Calculated properties

Within r2SCAN meta-GGA, Li2C2O4 (space group P21/c) is found to have a calculated direct band gap of 4.01 eV. Within r2SCAN with spin–orbit coupling, BaBr2·H2O (space group Pnma) is found to have a valence-band spin splitting Δv of 0.00 meV, a valence-band spin-splitting strength αv of 0.00 eV Å, a spin-orbit-induced spin splitting in the conduction band of 0.00 meV and a spin-splitting coefficient αCB of 0.00 eV Å. Within r2SCAN meta-GGA, Co4YSi (space group Cmmm) is found to have a maximum spin moment within an atomic sphere of 1.85 μB and an energy of the lowest competing magnetic order relative to the lowest altermagnetic order of -179 meV per magnetic atom. In the lab, Co4YSi (hexagonal CaCu5-type, P6/mmm) shows an ordered moment of 0.56 μB (for Co, 5 K, powder neutron diffraction). Within r2SCAN meta-GGA, Ba2V2TeO10 (space group Pbca) is found to have an energy spacing of the two uppermost valence bands of 0.00 eV. Within r2SCAN+rVV10, VP2H8Br6 (space group I4/m) is found to have a cell volume per atom of 17.5 Å³ per atom. Within r2SCAN meta-GGA, TaGaO4 (space group C2/m) is found to have a C11 of 273 GPa, a C12 of 151 GPa, a C13 of 138 GPa, a C22 of 348 GPa, a C23 of 119 GPa and a C33 of 351 GPa. Within r2SCAN+rVV10, PtMnTe4 (space group C2/m) is found to have an elastic shear modulus of 24.5 GPa, a Young's modulus of 62.6 GPa, a Poisson ratio (ν) of 0.28, a density of 8.18 g/cm³, a B of 41.7 GPa and a universal anisotropy factor AU of 2.1. SrCaZn4 (space group Imm2) was studied in r2SCAN meta-GGA, where its Zn–Zn nearest-neighbor distance equals 2.65 Å, its shortest Ca–Zn distance equals 3.12 Å and its shortest Sr–Zn distance equals 3.17 Å. Within r2SCAN meta-GGA, Rh6HoGe4 (space group P-6m2) is found to have a shortest Rh–Ge distance of 2.45 Å and a shortest Ho–Ge distance of 3.09 Å. Within r2SCAN meta-GGA, InCo3Ti2 (space group P4/mmm) is found to have a μ_0M_s of 0.15 T and a spin polarisation at the Fermi level of -53 %. InLiRb2P2 (space group Ibam) was studied in r2SCAN+rVV10, where its zz component of the P electric-field-gradient tensor in its principal axis system equals -5.40 ×10²¹ V/m² and its ηQ(P) equals 0.10. BaSbAs2 (space group C2/m) was studied in r2SCAN+rVV10, where its bulk modulus B equals 39 GPa. LaCu2Sn2 (space group P21/m) was studied in r2SCAN meta-GGA, where its unscreened plasma energy of the conduction electrons equals 4.44 eV, its lowest principal unscreened plasma frequency equals 3.63 eV, its energy of the lowest-lying plasmon equals 13.12 eV, its quasi-static Q_LSPR (−ε1/ε2) at 633 nm equals 0.01, its αs (opaque sample) equals 42 % and its light transmittance τv of a 10 nm layer equals 25 %. Within r2SCAN meta-GGA, Cs2KSc3F12 (space group R-3m) is found to have a shortest Sc–F distance of 1.96 Å, a shortest K–F distance of 2.69 Å and a shortest Cs–F distance of 2.94 Å. Within r2SCAN with spin–orbit coupling, CsCuCdO2 (space group P2/c) is found to have a valence-band spin splitting Δv of 0.00 meV, a valence-band spin-splitting strength αv of 0.00 eV Å, a spin-orbit-induced spin splitting in the conduction band of 0.00 meV and a spin-splitting coefficient αCB of 0.00 eV Å. Within r2SCAN meta-GGA, ZnPtSr3 (space group P2_1/m) is found to have a λ_dip (reflectance) of 430 nm and a R_min at the reflectivity dip of 34 %. Within r2SCAN meta-GGA, TiAgZn4 (space group P4/mmm) is found to have an average interband ε₂ between 800 and 2500 nm of 33. Rb3HoAs2O8 (space group P-3m1) was studied in r2SCAN meta-GGA, where its me* in the ab plane equals 0.43 m₀ and its me* along c equals 0.48 m₀. Within r2SCAN+rVV10, Sn4SbTe5 (space group I4/m) is found to have a reflectance at 450 nm of 74 %, a reflectance at 550 nm of 75 %, a reflectance at 633 nm of 78 % and a reflectance at 650 nm of 78 %. InLaO3 (space group P6_3cm) was studied in r2SCAN meta-GGA, where its me* in the ab plane equals 0.40 m₀ and its me* along c equals 0.53 m₀. Within r2SCAN meta-GGA, LaCu3Ge (space group Cmcm) is found to have a real relative permittivity (n² − k²) at 633 nm of -8.2 and a dielectric loss factor ε″ at 633 nm wavelength of 13. Within r2SCAN meta-GGA, W2V3Ti (space group P-3m1) is found to have a N_3d(EF) of Ti in states/(eV·Ti atom) of 0.35, a N_3d(EF) of V in states/(eV·V atom) of 0.64 and a N_5d(EF) of W in states/(eV·W atom) of 0.25. Within HSE06 hybrid DFT, C15H10Cl2O (space group P-1) is found to have a calculated direct band gap of 2.97 eV and a calculated band gap with SOC of 2.95 eV. Within r2SCAN meta-GGA, Ga4IrFeY2 (space group Amm2) is found to have a maximum spin moment within an atomic sphere of 2.66 μB. Within r2SCAN meta-GGA, UBeBaN3 (space group P2_1/m) is found to have a 2p orbital population per N atom (occupied states) of 4.0 and a centroid of the occupied N 2p PDOS (E_VBM = 0) of -3.04 eV. Within r2SCAN meta-GGA, Ru2HfY (space group P4/mmm) is found to have a real relative permittivity (n² − k²) at 633 nm of 1.0 and a dielectric loss factor ε″ at 633 nm wavelength of 18. Within r2SCAN meta-GGA, MgCo6As4 (space group P-6m2) is found to have a C11 of 272 GPa, a C12 of 107 GPa, a C13 of 103 GPa, a C33 of 227 GPa and a C44 of 68.5 GPa. C11H11N3O7 (space group P-1) was studied in HSE06 hybrid DFT, where its calculated direct band gap equals 3.87 eV and its calculated band gap with SOC equals 3.87 eV. ordered SrTe0.8Se0.2 (space group I4/mmm) was studied in r2SCAN+rVV10, where its in-plane (ab) hole effective mass equals 0.51 m₀ and its m*h,∥c equals 1.8 m₀. Within r2SCAN meta-GGA, ZrMg12Sc3 (space group P4/mmm) is found to have a formation energy from the elements of -0.01 eV/atom. Within r2SCAN with spin–orbit coupling, GaInCa2S5 (space group Cmc2_1) is found to have a band gap Eg including spin-orbit coupling (r2SCAN) of 2.29 eV. Rh2ZrLa (space group P4/mmm) was studied in r2SCAN meta-GGA, where its ε″ (interband, 3 eV) equals 13 and its ε″ (interband, 5 eV) equals 11.